DFT results

Within DFT (r2SCAN), BaIrSnO₆ [P312, No. 149] (in the unit cell of BaIrGeO₆) is found to have a largest spin moment on one atom of 1.312 μB.
NaGdSe₂ [R-3m, No. 166] was studied in BLYP+U, where its largest spin moment on one atom equals 6.870 μB.
Measurements on NiWO4 (P2/c) find an ordered moment of 2.25 μB (for Ni, by neutron diffraction, on a single crystal). wolframite nickel tungstate (-3% equibiaxial strain in (100)) was studied in DFT (PBEsol) (remark: not the ground state), where its largest spin moment on one atom equals 1.516 μB, its energy relative to the unstrained cell equals 16.90 meV/atom and its mean in-plane stress, positive in tension equals -8.718 GPa.
In experiments on unstrained MnNiO3 (R-3), the ordered moment is 2.2 μB (for Mn, neutron diffraction). Within r²SCAN+SOC, ilmenite-type MnNiO₃ (-3% equibiaxial strain in (0001)) is found to have a largest spin moment on one atom of 2.676 μB and a largest orbital moment on one atom, in size of 0.072 μB.
Measurements on unstrained BiFeO3 (R3c) find an ordered moment of 3.75 μB (for Fe). Within MS-B86bl, rhombohedral bismuth ferrite (ε_biax = +2% in the (10-10) plane, all other strains zero) is found to have a largest spin moment on one atom of 3.922 μB.
Within WC, Ba₂RuTlO₆ [Fm-3m, No. 225] (remark: not the ground state) is found to have a largest spin moment on one atom of 1.700 μB.
KGdTe2 [R-3m] (-0.8% uniaxial strain along [0001]) was studied in hybrid DFT (HSE06), where its largest spin moment on one atom equals 7.069 μB, its energy relative to the unstrained cell equals 0.268 meV/atom and its uniaxial stress, positive in tension equals -0.294 GPa.
In the lab, unstrained Ba2LaRuO6 (P-1) shows an ordered moment of 1.96 μB (powder, for Ru, neutron diffraction). Within optB88-vdW, Ba2LaRuO6 [R-3] (+1% uniaxial strain along [11-20]) (remark: not the ground state) is found to have a largest spin moment on one atom of 1.960 μB.
Within rVV10+U, RbCrS₂ [R3m, No. 160] is found to have a largest spin moment on one atom of 3.191 μB.
Fr₂MnI₂Cl₄ [I4/mmm, No. 139] (+0.5% equibiaxial strain in (001)) was studied in r²SCAN+rVV10, where its largest spin moment on one atom equals 3.489 μB, its energy relative to the unstrained cell equals 0.213 meV/atom and its mean in-plane stress, positive in tension equals 0.207 GPa.
CsVS₂ [C2/c, No. 15] (-3% [010] uniaxial strain) was studied in hybrid DFT (HSE06), where its largest spin moment on one atom equals 0.015 μB.
Within optB88-vdW+U, Gd₃Cu₂AgO₆ [C2/m, No. 12] is found to have a largest spin moment on one atom of 6.831 μB.